{"compound": "HfSi3", "space_group": "#51", "method": "r2SCAN", "atomic volume [A^3/atom]": 18.2}
{"compound": "VOSe", "space_group": "#12", "method": "r²SCAN+rVV10", "ΔH_f [eV/atom]": -1.74}
{"compound": "(001) Ni5Pt2 surface", "space_group": "#12", "method": "r2SCAN", "surface energy γ [J/m2]": 2.28}
{"compound": "LiV2O4", "space_group": "#227", "method": "r²SCAN+U", "atomic volume [A^3/atom]": 10.0, "measured": "volume = 10.00 Å³/atom (295 K, diffraction)"}
{"compound": "ScAlP2", "space_group": "#31", "method": "r²SCAN+rVV10", "density [g/cm³]": 2.83, "formation energy with respect to competing phases [meV/atom]": 27, "cohesive energy (E_coh) [eV/atom]": 4.95, "D(E_F) [per eV per atom]": 0.06}
{"compound": "ZnGaPS", "space_group": "#160", "method": "HSE06", "calculated bandgap energy [eV]": 2.78}
{"compound": "FeBSe3", "space_group": "Pnma", "method": "r²SCAN+rVV10", "atomic volume [A^3/atom]": 34.2}
{"compound": "Ta5Re2Os8Al5", "space_group": "#87", "method": "r2SCAN", "K_0 [GPa]": 286}
{"compound": "CaY2O4", "space_group": "Fd-3m", "system": "(311) surface", "method": "r2SCAN", "surface energy γ [J/m2]": 1.37}
{"compound": "CaNi2H2", "space_group": "#139", "system": "u: 5.0, double counting: fixed, bands: pbesol, kelvin: 600", "method": "PBEsol+DMFT at 600 K with U = 5 eV and a fixed double counting, paramagnetic", "paramagnetic DMFT band gap [eV]": 0.0, "DMFT mass enhancement": 1.40, "coefficient of the T-linear electronic heat capacity per formula unit in DMFT [mJ/(mol K²)]": 16.2, "largest dynamically screened local magnetic moment along a single axis in the paramagnetic phase (DMFT) [μ_B]": 0.20, "largest DMFT instantaneous local moment m_inst along the spin quantisation axis [μ_B]": 1.03}
{"compound": "Mg3BiAs2P", "space_group": "#47", "method": "r²SCAN+rVV10", "net magnetization [μB per atom]": 0.00}
{"compound": "HfNbNi2", "space_group": "#166", "system": "without spin polarization", "method": "r2SCAN", "atomic volume [A^3/atom]": 14.8}